cubic CuPtAgAl in #216; PET-OMat-S (machine-learned potential) (remark: without LO-TO splitting); highest-frequency Γ mode without LO–TO splitting: 211 cm^-1
Ca2Sc3Se6 in C2/m; PBEsol (remark: without LO-TO splitting); highest-frequency Γ mode without LO–TO splitting: 285 cm^-1
rhombohedral Cu2AlGaO4 in #166; GAM (remark: without LO-TO splitting); highest-frequency Γ mode without LO–TO splitting: 722 cm^-1
orthorhombic Zr2Ni3 in #64; PBEsol (remark: without LO-TO splitting); highest-frequency Γ mode without LO–TO splitting: 364 cm^-1
tetragonal MgCoMn2B in #123; PET-OMat-S (machine-learned potential) (remark: without LO-TO splitting); highest-frequency Γ mode without LO–TO splitting: 691 cm^-1
monoclinic Lu2Re2C3 in #12; SevenNet-l3i5 (machine-learned potential) (remark: without LO-TO splitting); highest-frequency Γ mode without LO–TO splitting: 974 cm^-1
trigonal PbGe2SSe2 in #156; PBEsol (remark: without LO-TO splitting); highest-frequency Γ mode without LO–TO splitting: 235 cm^-1
rhombohedral AgVF6 in #148; WC (remark: without LO-TO splitting); highest-frequency Γ mode without LO–TO splitting: 631 cm^-1
tetragonal carbon dioxide in #136, 2 GPa; vdW-DF3-opt1 (remark: without LO-TO splitting); highest-frequency Γ mode without LO–TO splitting: 2327 cm^-1; vs lab value: CO2 (alpha-CO2 (cubic), Pa-3): highest zone-centre phonon 2344 cm⁻¹ (film, 65 K, infrared transmission spectroscopy)
orthorhombic sodium monouranate in #65; revPBE0 (remark: without LO-TO splitting); highest-frequency Γ mode without LO–TO splitting: 725 cm^-1
double perovskite Cs2AgAsCl6 in #225, in the unit cell of Cs2AgSbCl6; PBEsol (remark: without LO-TO splitting); highest-frequency Γ mode without LO–TO splitting: 237 cm^-1
tetragonal CaAs2O4 in #139; PBEsol (remark: without LO-TO splitting); highest-frequency Γ mode without LO–TO splitting: 841 cm^-1
rhombohedral Fe7Cr6 in #166; PET-OMat-S (machine-learned potential) (remark: without LO-TO splitting); highest-frequency Γ mode without LO–TO splitting: 388 cm^-1
Ta2Al3Ti2 in R-3m; HSE06 (remark: without LO-TO splitting); highest-frequency Γ mode without LO–TO splitting: 326 cm^-1
monoclinic Mg4Sn2S3Se3 in #8; MACE-MPA-0 (machine-learned potential) (remark: without LO-TO splitting); highest-frequency Γ mode without LO–TO splitting: 289 cm^-1
rhombohedral Ga4BAs4Sb in #160; MACE-MPA-0 (machine-learned potential) (remark: without LO-TO splitting); highest-frequency Γ mode without LO–TO splitting: 446 cm^-1